Calculated properties

| formula | space group | case | theory | remark | result | measured |
|---|---|---|---|---|---|---|
| monoclinic CCl2N2Sr2 | C2/m | - | HSE06@PBE | - | calculated minimum vertical band gap 5.991 eV | - |
| nickel | - | (111) facet, 4.1 Å slab | GGA-PBE | - | surface energy 1.89 J/m² | Ni (Fm-3m): mean surface energy = 2.28 J/m² (solid-vapor surface) |
| tetragonal CoGePd | P4/nmm | (100) facet, 5.4 Å slab | r²SCAN | - | calculated electronic band gap 0.00 eV | - |
| SnSi2Ge3 | Pmn21 | - | rev-vdW-DF2 | doubtful: the gap is so narrow that the bands may be inverted | hole effective mass (harmonic mean over directions) 0.042 m_0 | - |
| Ge2STe | - | freestanding sheet | GGA-PBE | - | conduction band minimum below the vacuum level 3.31 eV | - |
| monoclinic MoSe4W | C2/m | freestanding sheet, 3 layers thick | LDA | - | calculated minimum vertical band gap 1.298 eV | bulk MoSe4W (alloy, P63/mmc): smallest direct gap = 1.56 eV (optical absorption at room temperature) |
| trigonal Al3Pt2 | P-3m1 | (10-10) facet, 14.6 Å slab | PW91 | - | DOS near EF (about ±0.2 eV) 0.232 states/eV per atom | - |
| TaNb3AsP3 | Pmm2 | - | GGA-PBEsol | doubtful: it includes the strain energy of another functional's geometry | formation energy per atom -0.98 eV/atom | - |